| formula | space group | case | theory | remark | average volume per atom [Å³/atom] | experimental value |
|---|---|---|---|---|---|---|
| fergusonite LuNbO₄ | - | +2% strain applied along the [010] axis | r2SCAN+SOC | - | 12.0 | - |
| Mg₄CdHgBe₂Se₈ | Pm | - | PBEsol | - | 24.3 | - |
| Sr2Ir | C2/m | - | r2SCAN+D3(BJ)-ATM | - | 31.0 | - |
| Co₄Pd₃Ir | Immm | - | MACE-MPA-0 (machine-learned potential) | - | 13.2 | - |
| CdSc₂HfO₆ | P6̄m2 | - | SevenNet-0 (machine-learned potential) | - | 13.6 | - |
| ZrTaNb₆ | Amm2 | - | optB86b-vdW | - | 18.3 | - |
| Ni₂InSn₃ | P4₂/mcm | - | r2SCAN | - | 19.8 | - |
| Ca₃STe₂ | P3̄m1 | - | SevenNet-0 (machine-learned potential) | - | 29.7 | - |
| Ba₂Cu₂Cd₂Te₅ | P1 | 1.5 GPa | r2SCAN | - | 30.6 | - |
| HfZrPt₁₂In₂ | I4/mmm | - | MACE-MPA-0 (machine-learned potential) | - | 16.6 | - |
| AgNi2VS4 | P-42m | - | PBEsol | - | 19.6 | - |
| Ni₂Pt₇ | Fmmm | - | r2SCAN | doubtful | 14.4 | - |
| TaNi₄Al₅ | P4/mmm | ε_biax = +1% in the (001) plane | rMS-RPBEl | - | 12.9 | - |
| Ir₂Rh₃Ag | P3m1 | - | PBEsol | - | 14.2 | - |
| NaAu₃HfTe₄ | P4̄3m | ε_biax = +1.2% in the (001) plane | PBEsol | - | 30.4 | - |
| VGeO₄ | I4₁md | - | PET-OMat-S (machine-learned potential) | - | 10.0 | - |
| Fe₂TeSe₆ | P4₂/mnm | - | PBEsol | - | 21.4 | - |
| C₁₂H₁₂N₂Te₂ | P1̄ | 1 GPa | r2SCAN+D3(BJ) | - | 10.5 | C12H12N2Te2 (P-1) at ambient pressure: volume = 11.63 Å³/atom (93 K, diffraction) |
| Mg₃La₃Pt₂Pd | P6̄2m | ε_biax = +0.5% in the (0001) plane | MS1 | - | 23.5 | - |
| VAg3 | I4/mmm | - | r2SCAN | not the ground state | 17.1 | - |
| U₂NiCdSn₂ | P6̄m2 | - | PBEsol | - | 20.5 | - |
| Zr6PdSe2 | P-62m | at 5 GPa | r2SCAN+SOC | - | 19.4 | - |
| Co₄Pt₅Cu | P4/mmm | ε_biax = +1% in the (001) plane | MACE-MPA-0 (machine-learned potential) | - | 13.7 | - |
| Mn₃B₄ | Immm | 8 GPa | r2SCAN | - | 7.9 | Mn3B4 (Immm) at ambient pressure: volume = 8.24 Å³/atom (diffraction) |